Calculations on Mg6HgSn in P4/mmm with PBE yield a formation energy per atom of -0.1 eV atom⁻¹.

With PBEsol, we obtain for AgRbO in I4/mmm, #139 (under biaxial strain of -0.5% in the (001) plane) a computed VBM–CBM gap of 1.5 eV.

With PET-OMat-S (machine-learned potential), we obtain for famatinite-type AlGa$_{3}$As$_{4}$ (under biaxial strain of +1.5% in the (100) plane) (remark: without LO-TO splitting) a highest-frequency Γ mode without LO–TO splitting of 337 cm-1.

Calculations on PdFe$_{7}$ in Im$\bar{3}$m, #229 with LDA (remark: doubtful) yield a mean density of states in a window of roughly ±0.2 eV centred on E$_{F}$ of 1.194 states/eV per atom and a spin polarization near the Fermi level of 4.00 %.

Calculations on ZnMg$_{7}$O$_{8}$ in P2/m, #10 (4.5 GPa) with PBE yield a hole effective mass m$_{h}$* harmonically averaged over directions of 2.463 m₀.

Calculations on LiCH$_{3}$O$_{3}$ in Pna2$_{1}$, #33 (4 GPa) with HSE06@PBE yield a computed VBM–CBM gap of 7.1 eV.

With PBE, we obtain for Cu$_{5}$IrFe$_{2}$ in I4/mmm, #139 (8 GPa) a volume of 12 Å3/atom.

With r2SCAN, we obtain for GaAlMn$_{6}$C$_{2}$ in P4/mmm, #123 (lattice parameters set to Mn$_{6}$InGaC$_{2}$ values) a net spin moment of 1.8 μ_B/atom.

With r2SCAN, we obtain for Cd$_{5}$PbS$_{3}$Se$_{3}$ in Cm, #8 (+2.25% shear deformation between [100] and [010]) a computed VBM–CBM gap of 1.2 eV.

With PBEsol, we obtain for Hf$_{4}$La$_{2}$LiNaO$_{12}$ in P1, #1 a density of 7.828 g/cm^3, a nearest-neighbor distance averaged over all atoms of 2.109 angstrom, a length of lattice vector a of 5.610 angstrom, a cell parameter along the b axis of 5.707 angstrom, a cell parameter along the c axis of 8.042 angstrom and an average Hf-site bond length (6 nearest neighbors) of 2.072 angstrom.

With MACE-MPA-0 (machine-learned potential), we obtain for Al$_{2}$NiPt in Pmn2$_{1}$, #31 (under biaxial strain of +1.5% in the (100) plane) an E(ε) − E(0) of 2.782 meV per atom and a mean in-plane stress σ$_{∥}$ (positive = tensile) of 2.004 GPa.

Calculations on AlBNP in R3m, #160 with PBE+D3(BJ) yield a volume of 11 Å3/atom.

With r²SCAN+rVV10, we obtain for SbB$_{3}$N$_{2}$P$_{2}$ in Pm, #6 (20 GPa) a mean density of states in a window of roughly ±0.2 eV centred on E$_{F}$ of 0.176 states/eV per atom.

Calculations on TiPtIr2Si4 in Pm (at 10 GPa) with r2SCAN yield a mean density of states in a window of roughly ±0.2 eV centred on E$_{F}$ of 0.388 states/eV per atom.

With PBE, we obtain for YScPb in I4/mmm a mean density of states in a window of roughly ±0.2 eV centred on E$_{F}$ of 1.335 states/eV per atom.

Calculations on CuMnTe$_{2}$ in P4/mmm, #123 with PBEsol (remark: doubtful) yield a mean density of states in a window of roughly ±0.2 eV centred on E$_{F}$ of 0.535 states/eV per atom and a Fermi-surface average of v$_{F}$ of 6.469 10⁵ m/s.

Calculations on beta-Ge$_{3}$N$_{4}$ (under biaxial strain of +2% in the (0001) plane, other dimensions fixed) with r²SCAN+D3(BJ) (remark: doubtful) yield a hole effective mass m$_{h}$* harmonically averaged over directions of 3.553 m₀.

With r2SCAN, we obtain for Sb in Pm-3m a density of 6.826 g/cm^3, a nearest-neighbor distance averaged over all atoms of 3.094 angstrom, a length of lattice vector a of 3.094 angstrom and an average Sb-site bond length (6 nearest neighbors) of 3.094 angstrom. Experimentally, it has a = 3.16 Å (diffraction). Experimentally, Sb (A7, R-3m) has a density of 6.62 g/cm³.

Calculations on Zn$_{2}$CdTe$_{3}$ in I$\bar{4}$m2, #119 (+3% shear deformation between [001] and [110]) with PBEsol (remark: without LO-TO splitting) yield a highest-frequency Γ mode without LO–TO splitting of 185 cm-1.

With PBEsol, we obtain for WZnCdO$_{4}$ in Pmc2$_{1}$, #26 a volume of 12 Å3/atom.

Calculations on Cr$_{2}$MnO$_{4}$ in I4$_{1}$md, #109 (under biaxial strain of +1.5% in the (100) plane) with WC yield a net spin moment of 0.0 μ_B/atom. Measurements on unstrained Cr2MnO4 (spinel, Fd-3m) find a saturation moment per atom of 0.171 μB (4 K).

With PET-MAD-S 1.6 (machine-learned potential), we obtain for MgO2 in Pa-3 (+0.5% biaxial strain in the (110) plane) an E(ε) − E(0) of 0.401 meV per atom and a mean in-plane stress σ$_{∥}$ (positive = tensile) of 1.361 GPa.

Calculations on Zn2HfSnO6 in R3 (-1.5% uniaxial strain along [0001]) with PBE yield a volume of 12 Å3/atom.

With BLYP+D3, we obtain for Cu$_{2}$CaO$_{4}$ in I4$_{1}$/a, #88 (under biaxial strain of -3% in the (001) plane) a CBM effective mass of 2.49 m₀.